TaB12 (Fm-3m) by DFT (LDA) -> V/N 7.4 A^3/atom
rock-salt TaC (Fm-3m), -0.8% biaxial strain in the (001) plane by MACE-MPA-0 (machine-learned potential) -> V/N 11.0 A^3/atom [experimental value: unstrained TaC (Fm-3m): volume 11.04 Å³/atom (diffraction)]
ZnTiO3 (zinc metatitanate) (R-3) by rigid-ion Morse (force field) -> V/N 10.5 A^3/atom
HgCuAgGeS4 (Ama2) by DFT (PBEsol) -> V/N 21.2 A^3/atom
Cs3H2F (Cmcm) by WC -> V/N 28.7 A^3/atom
ScSbS (P4/nmm) by PET-OMat-S (machine-learned potential) -> V/N 22.0 A^3/atom
CuPdCo6 (Pmm2) by PET-OMat-S (machine-learned potential) -> V/N 11.6 A^3/atom
calcite-type InBO3 (R-3c) by DFT (LDA) -> V/N 10.3 A^3/atom [experimental value: volume 10.36 Å³/atom (296 K, diffraction)]
Be2Zn3Se3Te2 (R3m), at 1 GPa by MACE-MPA-0 (machine-learned potential) -> V/N 23.0 A^3/atom
Pb2Bi2O7 (Fd-3m) by optB88-vdW -> V/N 15.2 A^3/atom
Zn2AuYGe (I4mm) by DFT (r2SCAN) -> V/N 18.7 A^3/atom
Pb3Al2La2Ge (P3m1), under uniaxial strain of +1.6% in the [11-20] direction by PET-OMAD-S (machine-learned potential) -> V/N 27.7 A^3/atom